DFT results

Q: What does GGA-PBEsol give for ordered GaSb0.25As0.75 (space group P-43m, No. 215)?
A: The crystal density is 5.325 g/cc, the mean nearest-neighbour distance is 2.499 Å, the length of lattice vector a is 5.799 Å, the mean interatomic distance between antimony and its 4 nearest neighbouring atoms is 2.591 Å and the mean interatomic distance between arsenic and its 4 nearest neighbouring atoms is 2.486 Å.

Q: What does GGA-PBEsol give for sulfur at the nitrogen position (site 2 of 6) in ordered In0.5Al0.5N (space group P3m1, No. 156) (site fraction 1/18)?
A: The length of lattice vector a is 3.340 Å, the c is 16.62 Å, the mean distance between the dopant and its 4 nearest neighbours is 2.326 Å and the relative change in volume per atom is 3.644 %.

Task: estimate the HSEsol result for a neutral sulfur monovacancy in a sheet of tungsten disulfide (WS2) (+1.2% in-plane biaxial strain, 36-atom supercell).
Answer: electron affinity (EA) 4.28 eV

Q: What does HSE give for the (11-20) face of hexagonal diamond silicon (space group P6_3/mmc, No. 194) (slab thickness 5.7 Å, H-passivated)?
A: The computed smallest direct gap is 3.112 eV.
When bulk Si (Fd-3m) is measured, the smallest direct gap is 3.4 eV (298 K, at Γ).

Q: What does GGA-PBE give for the (10-10) face of zinc oxide (ZnO) (5.6 Å slab)?
A: The computed bandgap is 1.36 eV.
In experiments on bulk ZnO (P63mc), the band gap is 3.2 eV (bulk).

Task: estimate the GGA-PBEsol result for Fe3Ni2 (space group C2/m, No. 12).
Answer: volume 10.9 Å³/atom

Task: estimate the GGA-PBE result for germanium diselenide (GeSe2) (space group I-42d, No. 122).
Answer: formation enthalpy -0.26 eV/atom
In the lab, GeSe2 (P21/c) shows a formation enthalpy of -102 kJ/mol (by combustion calorimetry in fluorine).

Q: What does GGA-PBE give for a neutral titanium monovacancy (next to 2 C and 4 N) in Hf2Ti2CN3 (space group Pmm2, No. 25) (32-atom cell, μ_i = μ_i(pure element))?
A: The formation energy is 4.34 eV.